DFT results

When Ba2V2O7 (P-1) is measured, the band gap is 3.09 eV (powder, UV-visible absorption edge). Ba$_{2}$V$_{2}$O$_{7}$ (C2/m) was studied in vdW-DF3-opt2, where its calculated band gap equals 3.44 eV.
Within DFT-HSE06, CuAg$_{3}$Cd$_{2}$Si$_{2}$Te$_{8}$ (C2) is found to have a calculated band gap of 1.12 eV.
The (001) surface of Au3In2Bi2 (C2/m) (17.2 Å film) was studied in HSE12s, where its calculated band gap equals 0.00 eV.
A film with its surfaces parallel to the (010) planes of Ti$_{3}$V$_{2}$C$_{5}$ (~8 Å thick, outermost Ti replaced by Zr) was studied in BLYP, where its calculated band gap equals 0.00 eV.